formula  space group  system  method  remark  result  observed
BaNa2GeSSe3  No. 1  -  evGW0@r²SCAN  -  calculated direct band gap 3.664 eV  -
MnCr2TiSe6  R3  -  MS0  -  magnetic moment per atom 0.10 μB/atom  -
C2P4O4Se3  No. 15  -  rVV10  -  average volume per atom 19.7 A^3/atom  -
MgZn5S5Se  No. 156  -  HSEsol  -  calculated direct band gap 2.641 eV; harmonic average of the effective mass of holes over crystal directions 0.451 m₀  -
Ba4SrCdN2Bi2  No. 65  -  SevenNet-0 (machine-learned potential)  -  softest optical mode frequency at q = 0 (negative if unstable) 34.59 cm^-1  -
Ba2In2P2O  I4/mmm  -  MACE-MPA-0 (machine-learned potential)  without LO-TO splitting  maximum zone-center phonon frequency (no LO-TO splitting) 246 cm^-1  -
C26H10F4S4  No. 14  P = 1.5 GPa  PET-MAD-S 1.6+D3(BJ) (machine-learned potential)  -  softest optical mode frequency at q = 0 (negative if unstable) 22.76 cm^-1  -
LuAgCuAl  No. 216  -  PBEsol  -  average DOS within approximately ±0.2 eV of the Fermi level 0.366 states/eV per atom; Fermi velocity averaged over the Fermi surface 6.715 10⁵ m/s; polycrystalline shear modulus in the Voigt-Reuss-Hill approximation 26.38 GPa; E_VRH 73.04 GPa; elastic stiffness constant C11 131.7 GPa; elastic stiffness constant C12 92.36 GPa  -
HfTa2Se4  No. 12  -  WC  -  average DOS within approximately ±0.2 eV of the Fermi level 0.640 states/eV per atom  -
CoPdAu2Sn4  No. 12  -  r2SCAN  -  formation energy from the elements -0.18 eV/atom  -
CuCrCl3Br  No. 1  -  PET-OMat-S (machine-learned potential)  not the ground state  θD from elastic constants 120.5 K  -
InGa2NAsP  No. 6  -  PBEsol  -  formation energy from the elements -0.21 eV/atom  -
alpha-copper(I) gallium oxide  -  +1.5% axial strain along [11-20] at fixed cross-section  HSE06  -  calculated band gap 2.35 eV  unstrained CuGaO2 (R-3m): band gap 2.55 eV (powder, optical absorption)
Hf3VRh4  I4/mmm  -  PET-OMat-S (machine-learned potential)  without LO-TO splitting  maximum zone-center phonon frequency (no LO-TO splitting) 185 cm^-1  -
TaVPd10  No. 12  -  PET-OMat-S (machine-learned potential)  -  average volume per atom 15.2 A^3/atom  -
La2MnCo3P4  P-4m2  -  HISS  -  average DOS within approximately ±0.2 eV of the Fermi level 0.260 states/eV per atom  -
V5Ge  No. 65  biaxial ε∥ = +0.75%, (100) plane  PBEsol  -  average volume per atom 13.2 A^3/atom  -
Hg3STe2  No. 44  -  PBEsol  -  lattice parameter a 4.469 Å; b 13.42 Å; c lattice constant 6.266 Å; density ρ 7.855 g/cm^3; mean nearest-neighbour (NN) spacing 2.643 Å  -
Ag2CdGeTe3S  No. 1  ordered, space group P1, 50% unlike pairs  PBEsol  -  average volume per atom 28.7 A^3/atom  -
Nb3Au  No. 223  biaxial ε∥ = +3%, (111) plane  PBEsol  -  average DOS within approximately ±0.2 eV of the Fermi level 1.359 states/eV per atom; strain-induced change in total energy 18.05 meV/atom; ⟨σ∥⟩ (tension positive) 6.021 GPa  -
NbMo2Se4Te2  No. 187  -  rev-vdW-DF2  -  average DOS within approximately ±0.2 eV of the Fermi level 0.446 states/eV per atom; spin polarization ratio near the Fermi energy -8.32 %; largest local spin magnetic moment μ_spin 0.234 Bohr magnetons  -
CoNi4Ru2Ge4  No. 156  -  PET-OMat-S (machine-learned potential)  -  bulk modulus B 177 GPa  -
Cs2TiClBr5  No. 107  -  TPSSh  -  calculated band gap 2.48 eV  -
Ti4Ni3  P6/mmm  -  r2SCAN  -  density ρ 6.428 g/cm^3; mean nearest-neighbour (NN) spacing 2.489 Å; lattice parameter a 4.800 Å; c lattice constant 4.758 Å; avg. 1NN shell distance (Ti site) 2.822 Å  -